Calculated properties

We ran r2SCAN meta-GGA on P at infinite dilution in GaPt3Si5 (P-1) and found that its solution energy of P relative to its pure element is 0.68 eV, its heat of solution of phosphorus at its solubility limit is 1.34 eV, its P impurity relaxation volume Ω_rel is 1.2 Å³ and its ΔH_sol(saturation) − ΔH_sol(elemental reference) is 0.67 eV.

We ran r2SCAN meta-GGA on the (3-1-21) surface of Mo3Se4 (R-3) and found that its surface formation energy is 0.40 J/m².

We ran r2SCAN meta-GGA on YZr5N8 (I-4) and found that its shear modulus μ is 84 GPa and its Young's modulus E is 220 GPa.

When Ta4ScGe3 (I4/mcm) is calculated with r2SCAN meta-GGA, the density is 12.15 g/cm³, the formation energy ΔEcp relative to the most competing phases is 106 meV atom⁻¹, the crystal binding energy relative to isolated atoms is 6.37 eV atom⁻¹ and the density of states at the Fermi level is 0.50 per eV per atom.

When the (310) surface of Sb2SiO5 (Cmc21) is calculated with r2SCAN meta-GGA, the surface formation energy is 0.06 J/m².

We ran r2SCAN meta-GGA on Sc3GeSe2 (Immm) and found that its ΔHf is -1.60 eV atom⁻¹.

When the (0001) surface of NiCo (R-3m) is calculated with r2SCAN meta-GGA, the vacuum work function is 4.77 eV.

When the (010) surface of InGa4Sb5 (Imm2) is calculated with r2SCAN meta-GGA, the surface formation energy is 0.52 J/m².

When the (001) surface of ordered HgIn2SnSe0.5S5.5 (C2/m) is calculated with r²SCAN+rVV10, the surface formation energy is 0.39 J/m².

When the (02-21) surface of Ga2NiCoGe (P3m1) (no spin) is calculated with DFT (PBEsol), the surface formation energy is 1.48 J/m².

When ZnAl2Se4 (Fd-3m) is calculated with r2SCAN meta-GGA, the average volume per atom is 21.2 Å^3/atom. Experimentally, ZnAl2Se4 (I-4) has a volume of 23.58 Å³/atom (diffraction).

When Rb2SrCa6 (P-3m1) is calculated with r²SCAN+rVV10, the average volume per atom is 50.5 Å^3/atom.

We ran derived from HSE06, and from the study of self-trapping (r²SCAN, with the carrier's self-interaction removed), with any spin-orbit correction on Zn5GeF12 (C2/m) and found that its theoretical separation of the self-trapped hole level from the CBM (any SOC correction included in the gap) is 1.59 eV.

When Ga2In12MnMgLiAs16 (C2) is calculated with r²SCAN+rVV10, the site magnetic moment (max.) is 3.97 Bohr magnetons, the magnetization is 0.05 T, the abs(P(EF)) is 91 % and the energy gain of the FM state over the most stable alternative spin configuration is 51 meV per magnetic atom.

We ran HSE06 hybrid DFT on AlCdMgSi2N5 (P21) and found that its magnetization M is 0.00 μ_B/atom.

We ran r²SCAN+rVV10 on monazite-type BiAsO4 and found that its density is 7.26 g/cm³, its formation energy ΔEcp relative to the most competing phases is 10 meV atom⁻¹ and its crystal binding energy relative to isolated atoms is 4.33 eV atom⁻¹. Experiment gives it a density of 7.14 g/cm³ (monoclinic, 298 K).

When CoS (F-43m) is calculated with r²SCAN+rVV10, the average volume per atom is 17.4 Å^3/atom. As measured, CoS (P63/mmc) has a volume of 12.66 Å³/atom (diffraction).

We ran r2SCAN meta-GGA on the (20-21) surface of MnAl2Si (P63/mmc) and found that its surface formation energy is 1.54 J/m².

When In17CmAs6Se36 (P1) is calculated with r²SCAN+rVV10, the K0 is 26 GPa.

When Mg5Ag4Na6Si5O20 (Pc) is calculated with r²SCAN+rVV10, the K0 is 92 GPa.

When AlW3Si (P4/nmm) is calculated with r2SCAN meta-GGA, the ΔHf is -0.10 eV atom⁻¹.

We ran HSE06, as a correction to r²SCAN+rVV10 on the (110) surface of LiCd2AlTe4 (I-42m) (remark: about 0.4 eV less on a face of like energy) and found that its IP (HSE06, most stable facet) is 6.05 eV and its depth of the HSE06 conduction band minimum below the vacuum level is 3.58 eV.

We ran HSE06 hybrid DFT on In7Sc2K7O16 (R3m) and found that its theoretical band gap in the presence of spin-orbit coupling is 2.82 eV.

When Ni4Co6Li (P-3m1) is calculated with r2SCAN meta-GGA, the density is 8.37 g/cm³, the formation energy ΔEcp relative to the most competing phases is 39 meV atom⁻¹, the crystal binding energy relative to isolated atoms is 4.40 eV atom⁻¹ and the density of states at the Fermi level is 0.68 per eV per atom.

When ThLi2I6 (P321) is calculated with r²SCAN+rVV10, the average volume per atom is 37.0 Å^3/atom.

When the (110) surface of Ag15Ge2P15N32 (P1) is calculated with r2SCAN meta-GGA (remark: may be polar), the surface formation energy is 1.55 J/m².

When Ta4Ag2O11 (C2/c) is calculated with r2SCAN meta-GGA, the shear modulus μ is 70 GPa and the Young's modulus E is 186 GPa.

We ran r2SCAN meta-GGA on Ta2WPt (P4/nmm) and found that its magnetization M is 0.00 μ_B/atom.

When CuRaO2 (P42/mmc) is calculated with r²SCAN+U, the ΔHf is -1.75 eV atom⁻¹.

When Ni8OSe15 (P1) is calculated with HSE06 hybrid DFT, the theoretical energy band gap is 1.17 eV.

When Ga3ZnHgAs3Se2 (P1) is calculated with r²SCAN+rVV10, the K0 is 67 GPa.

When a neutral Se vacancy in Al2Ge3Se2 (R-3m) is calculated with r²SCAN+rVV10, the net magnetic moment of the vacancy supercell relative to the pristine supercell is 0.00 Bohr magnetons.